| Formula | Space group | System | Theory | Remark | Result | experiment |
|---|---|---|---|---|---|---|
| Ag₆BiSbSe₆ | No. 146 | +4.5% [112̄0]/[11̄00] shear strain | DFT (PBE) | - | calculated band gap 0.8 eV | - |
| Ni₃IrGe₂Si₂ | No. 107 | [110] axis strained uniaxially by -1% | DFT (PBE) | - | calculated band gap 0.0 eV | - |
| CdZn₂S₂Se | No. 156 | (0001)-plane biaxial strain: -2.4% | DFT (PBEsol) | - | calculated band gap 0.5 eV | - |
| α-tin | - | - | DFT (PBEsol) | - | shear modulus (Hill average) 22.29 GPa; Young's modulus (Hill average) 56.81 GPa; elastic constant C11 62.55 GPa; elastic constant C12 31.64 GPa; elastic constant C44 28.49 GPa; Poisson's ratio (Hill average) 0.274 | C11 = 69 GPa (semiconducting form), C12 = 29.3 GPa (semiconducting form), C44 = 36.2 GPa (gray tin, 300 K); Sn (I41/amd): Young's modulus = 53.94 GPa (polycrystal, 298 K), Poisson's ratio = 0.36; Sn (tetragonal, I41/amd): shear modulus = 20.4 GPa (polycrystal) |
| YScInN₃ | No. 156 | +3.6% [112̄0]/[0001] shear strain | DFT (PBE) | - | mean distance to the nearest neighbour 2.298 Å; shortest distance from N to its first shell of neighbours 2.255 Å; longest distance from N to its first shell of neighbours 2.458 Å | - |
| BaNi₂PAs | No. 107 | (001)-plane biaxial strain: +1% | PET-MAD-S 1.6 (machine-learned potential) | - | energy relative to the unstrained cell 1.234 meV/atom; mean in-plane stress, positive in tension 1.021 GPa | - |
| Mg₃SiO₅ | No. 160 | - | SevenNet-l3i5 (machine-learned potential) | - | formation energy -2.6 eV/atom | - |
| HfGe | Fm-3m | - | DFT (PBEsol) | - | density 10.80 g/cm³; mean distance to the nearest neighbour 2.683 Å; lattice constant a 5.365 Å; mean distance from the Ge site to its 6 nearest neighbours 2.683 Å | - |
| HgBrI | No. 115 | - | PET-OMAD-S+D3(BJ) (machine-learned potential) | - | elastic constant C44 6.01 GPa | - |
| Cu₃O₄ | No. 227 | - | AM05 | - | net magnetic moment 0.0 μB/atom | - |
| PtNi3Si4 | R3 | -3% biaxial strain in the (0001) plane | DFT (PBE) | - | lattice constant a 6.364 Å; lattice constant c 8.320 Å; density 8.255 g/cm³; mean distance to the nearest neighbour 2.384 Å; shortest distance from Pt to its first shell of neighbours 2.457 Å; longest distance from Pt to its first shell of neighbours 2.868 Å | - |
| diphosphorus triselenide (P₂Se₃) | - | two-dimensional crystal, uniaxially strained in-plane by +1%, normal to a shortest lattice vector | DFT (PBE) | doubtful: the k-points may have missed a band edge, or a crossing of bands | ionization energy 5.4 eV | - |
| Mg₅Sn₂O₇ | No. 12 | lattice fixed to that of Mg₅Zn₂O₇ | optB86b-vdW | - | hole mass (harmonic mean over directions) 0.662 m_e | - |
| HfW₂Ti₅C₈ | No. 12 | +3.38% [010]/[001] shear strain | r2SCAN meta-GGA | - | calculated band gap 0.0 eV | - |
| Ge₃TiO₈ | No. 65 | - | DFT (PBE) | doubtful | lattice constant a 8.633 Å; lattice constant b 10.04 Å; mean distance from the Ge site to its 8 nearest neighbours 2.202 Å | - |
| In₃BP₄ | No. 215 | pressure: 1.5 GPa | HSE06@PBE | - | calculated smallest direct gap 1.747 eV | - |
| InScN2 | P3m1 | - | PET-MAD-S 1.6 (machine-learned potential) | - | lowest optical phonon at the zone centre (negative if imaginary) 128.5 cm⁻¹ | - |
| Al3Ga3N4P2 | Amm2 | - | optB88-vdW | doubtful: it includes the strain energy of another functional's geometry | formation energy -0.4 eV/atom | - |
| Sr₂SnTiO₆ | No. 87 | - | DFT (PBE) | - | formation energy -2.7 eV/atom | - |
| AgMg | No. 166 | - | AM05 | - | formation energy -0.1 eV/atom | AgMg (B2, Pm-3m): formation enthalpy = -37.6 kJ/mol |
| TlLiOS | P4/nmm | on the lattice of LaLiOS | PBE+D3(BJ) | doubtful | density of states within about 0.2 eV of the Fermi level 0.123 states/eV per atom | - |
| NbWSi₄ | No. 38 | - | PET-OMat-S (machine-learned potential) | - | bulk modulus 172 GPa | - |
| TiMo₂NbO₈ | No. 35 | - | DFT (PBE) | - | density 5.644 g/cm³; mean distance to the nearest neighbour 1.967 Å; lattice constant a 6.779 Å; lattice constant b 6.889 Å; lattice constant c 5.804 Å; mean distance from the Mo site to its 6 nearest neighbours 2.013 Å | - |
| Ti₂Si | No. 166 | - | rev-vdW-DF2 | - | lowest optical phonon at the zone centre (negative if imaginary) 238.7 cm⁻¹ | - |